DFT results

SnGeSi2O8 (Pm, No. 6), +2.4% strain along [001], no Poisson relaxation by r²SCAN → mean NN distance 1.847 angstrom, distance from tin to the closest atom in its first coordination shell 1.994 angstrom, maximum distance from Sn to its first-shell neighbors 2.120 angstrom
VWS2Se2 (P3m1, No. 156), at 1.5 gigapascals by r2SCAN+rVV10 → magnetic moment per atom 0.15 μ_B/atom
Al5P2As2Sb (I-4m2, No. 119) by LDA (remark: without LO-TO splitting) → highest phonon wavenumber at q = 0 (without LO–TO splitting) 432 1/cm
Sc2YN3 (Immm, No. 71) by PET-OMat-S (machine-learned potential) → K_0 174 GPa
NbN (Fm-3m) by MACE-MPA-0 (machine-learned potential) → G_Hill 63.72 GPa, VRH Young's modulus 179.8 GPa, single-crystal elastic constant C11 635.3 GPa, single-crystal elastic constant C12 184.8 GPa, single-crystal elastic constant C44 17.08 GPa, Poisson's ratio (Voigt–Reuss–Hill average) 0.410 [experiment: shear modulus 165 GPa (Voigt average of elastic constants measured by neutron scattering), Young's modulus 400 GPa (sound velocity), C11 608 GPa (295 K, neutron scattering), C12 134 GPa (295 K, neutron scattering), C44 117 GPa (295 K, neutron scattering), Poisson's ratio 0.26 (sound velocity)]
WS2, 2D sheet, uniaxial Δa/a_0 = +1% at fixed transverse dimensions, with a the shortest lattice vector by WC → calculated minimum direct band gap 1.729 eV
Al2YLaO6 (P-3m1, No. 164) by RPBE → calculated minimum direct band gap 3.784 eV
ordered Zr0.5Ti0.5Si (Pmn21, No. 31) by LDA → N(E) within ~0.2 eV of E_F 0.297 states/eV per atom